formula & space group & system & functional & calculated band gap E$_g$ [eV] & experiment \\
\hline
K2O & Pnma & - & DD-RSH-CAM & 5.5 & - \\
trigonal CSb$_7$ & P321, trigonal & - & r2SCAN+rVV10 & 0.0 & - \\
hexagonal lithium iron rhodium oxide (Li$_4$FeRh$_5$O$_{11}$) & P6$_3$/mmc, hexagonal & - & r2SCAN+U & 0.8 & - \\
KTlBiF6 & Cmmm & - & GW (G₀W₀@HSE06) & 5.2 & - \\
tetragonal iron osmium oxide (FeOsO$_4$) & P$\bar{4}$2$_1$m, tetragonal & - & HSE06 & 1.3 & - \\
CuTiTaO5 & P21/c & - & HSE06 & 2.5 & - \\
rhombohedral intermetallic W$_2$Mo$_2$Mn & R$\bar{3}$m, rhombohedral & - & r²SCAN & 0.0 & - \\
monoclinic lead titanium oxide (Pb$_2$TiO$_3$) & P2$_1$/m, monoclinic & - & r2SCAN+U+rVV10 & 0.0 & - \\
monoclinic strontium scandium zirconium nitride (SrScZrN$_3$) & P2$_1$/m, monoclinic & - & r²SCAN & 0.5 & - \\
orthorhombic calcium bismuth iron oxide (CaBiFeO$_4$) & P2$_1$2$_1$2$_1$, orthorhombic & - & r2SCAN+U & 2.4 & - \\
triclinic barium zinc nitride (Ba$_3$Zn$_3$N$_4$) & P$\bar{1}$, triclinic & - & r²SCAN & 0.0 & - \\
Cu3SiTe & P2/c & - & r2SCAN+rVV10 & 0.0 & - \\
Ag2GaBO4 & R-3m & - & r²SCAN & 1.6 & - \\
orthorhombic strontium aluminum phosphide (Sr$_3$Al$_5$P) & Cmcm, orthorhombic & - & r²SCAN & 0.0 & - \\
orthorhombic chromium cobalt boride (Cr$_3$CoB$_2$) & Fmm2, orthorhombic & no spin & r²SCAN & 0.0 & - \\
monoclinic scandium vanadium oxide (ScV$_2$O$_6$) & Cm, monoclinic & - & HSE06 & 2.1 & - \\
orthorhombic Ag2SO4 & Fddd & - & r2SCAN+rVV10 & 1.6 & band gap = 3.86 eV (orthorhombic, powder, 300 K, UV-vis-NIR diffuse reflectance) \\
TcCo2B & Cmcm & - & r²SCAN & 0.0 & - \\
cubic thorium platinum antimonide (Th$_3$Pt$_4$Sb$_4$) & P$\bar{4}$3m, cubic & - & r²SCAN & 0.4 & - \\
tetragonal OsTi$_2$Sr$_2$KO$_9$ & P4mm, tetragonal & - & r2SCAN+U & 0.7 & - \\
NaFeO3 & R-3c & - & r²SCAN & 0.0 & - \\
rhombohedral ScIBr & R3m, rhombohedral & - & r2SCAN+rVV10 & 0.2 & - \\
NiAs-type manganese(II) selenide & - & - & r²SCAN & 1.1 & MnSe (NaCl type, Fm-3m): band gap = 2.5 eV \\
tetragonal actinium sulfide (AcS$_2$) & P4bm, tetragonal & - & r²SCAN & 1.2 & - \\
rhombohedral Mg$_4$TeSe$_3$ & R3m, rhombohedral & - & r2SCAN+rVV10 & 2.2 & - \\
rhombohedral BaO (barium monoxide) & R$\bar{3}$, rhombohedral & - & DD-r2SCANH with spin-orbit coupling & 3.9 & BaO (Fm-3m): band gap = 4.2 eV (single crystal) \\
Y2MgZrTe6 & P2 & no spin & r2SCAN+rVV10 & 0.3 & - \\
monoclinic Fe(CH$_6$N$_3$)$_2$(SO$_4$)$_2$F & C2/c, monoclinic & - & HSE06 & 3.3 & - \\
orthorhombic Zn$_2$AsN$_3$ & Cmc2$_1$, orthorhombic & - & HSE06 & 3.0 & - \\
monoclinic Cr$_3$AlFe$_5$Ni$_3$O$_{15}$N & Cm, monoclinic & - & r²SCAN & 0.5 & - \\
triclinic cobalt gold oxide (Co$_3$AuO$_6$) & P$\bar{1}$, triclinic & - & r2SCAN+U & 0.0 & - \\
hexagonal scandium zirconium cobalt antimonide (Sc$_3$Zr$_3$CoSb$_2$) & P$\bar{6}$2m, hexagonal & - & GGA-PBEsol & 0.0 & - \\